{"formula": "WReO6", "case": "sheet, +1.2% biaxial strain in its plane", "xc": "DFT-PBE", "remark": "without LO-TO splitting", "highest-frequency Γ mode without LO–TO splitting [cm-1]": 1035}
{"formula": "rock-salt InN", "sg": "Fm-3m, No. 225", "experimental value": "InN (F-43m): highest zone-centre phonon 457 cm⁻¹ (film, Raman scattering)", "xc": "DFT-PBE", "remark": "without LO-TO splitting", "highest-frequency Γ mode without LO–TO splitting [cm-1]": 250}
{"formula": "Co3Mn", "sg": "Pm-3m, No. 221", "xc": "DFT-PBEsol", "remark": "without LO-TO splitting", "highest-frequency Γ mode without LO–TO splitting [cm-1]": 286}
{"formula": "layered hexagonal ScN", "experimental value": "ScN (Fm-3m): highest zone-centre phonon 340.7 cm⁻¹ (film, spectroscopic ellipsometry)", "xc": "DFT-PBE", "remark": "without LO-TO splitting", "highest-frequency Γ mode without LO–TO splitting [cm-1]": 496}
{"formula": "LuAlO3", "sg": "R32, No. 155", "case": "on the lattice of ScAlO3", "xc": "DFT-PBE", "remark": "without LO-TO splitting", "highest-frequency Γ mode without LO–TO splitting [cm-1]": 756}
{"formula": "ordered W0.5Mo0.5O3", "sg": "P4cc, No. 103", "xc": "CHGNet 0.3.0 (machine-learned potential)", "remark": "doubtful; without LO-TO splitting", "highest-frequency Γ mode without LO–TO splitting [cm-1]": 1001}
{"formula": "rock-salt YAs", "sg": "Fm-3m", "xc": "DFT-PBE", "remark": "without LO-TO splitting", "highest-frequency Γ mode without LO–TO splitting [cm-1]": 177}
{"formula": "ScSbSe2Te", "case": "sheet, +0.5% biaxial strain in its plane", "xc": "PET-OMat-S+D3(BJ) (machine-learned potential)", "remark": "without LO-TO splitting", "highest-frequency Γ mode without LO–TO splitting [cm-1]": 266}
{"formula": "Fe3AlSi", "sg": "Pm-3m", "xc": "PET-OMat-S (machine-learned potential)", "remark": "without LO-TO splitting", "highest-frequency Γ mode without LO–TO splitting [cm-1]": 623}
{"formula": "ordered Ga0.75In0.25Sb", "sg": "P-43m, No. 215", "xc": "revPBE", "remark": "doubtful; without LO-TO splitting", "highest-frequency Γ mode without LO–TO splitting [cm-1]": 194}
{"formula": "WMo2", "sg": "P-3m1, No. 164", "case": "-2.4% uniaxial strain along [0001]", "xc": "EAM (force field)", "remark": "without LO-TO splitting", "highest-frequency Γ mode without LO–TO splitting [cm-1]": 253}
{"formula": "AgCuAl2", "sg": "P2/m", "case": "-2.4% biaxial strain in the (001) plane", "xc": "DFT-PBE", "remark": "without LO-TO splitting", "highest-frequency Γ mode without LO–TO splitting [cm-1]": 313}
{"formula": "B3P2As", "sg": "I-4m2, No. 119", "case": "-1% uniaxial strain along [100]", "xc": "MACE-MPA-0+D3(BJ) (machine-learned potential)", "remark": "without LO-TO splitting", "highest-frequency Γ mode without LO–TO splitting [cm-1]": 606}
{"formula": "ordered Ga0.5Al0.5As0.5Sb0.5", "sg": "R3m, No. 160", "case": "+2% uniaxial strain along [0001]", "xc": "DFT-PBEsol", "remark": "without LO-TO splitting", "highest-frequency Γ mode without LO–TO splitting [cm-1]": 321}
{"formula": "HfZrGe2", "sg": "P4/mmm", "xc": "DFT-PBE", "remark": "without LO-TO splitting", "highest-frequency Γ mode without LO–TO splitting [cm-1]": 243}
{"formula": "SnCSi6", "sg": "R3m, No. 160", "xc": "DFT-PBE", "remark": "without LO-TO splitting", "highest-frequency Γ mode without LO–TO splitting [cm-1]": 543}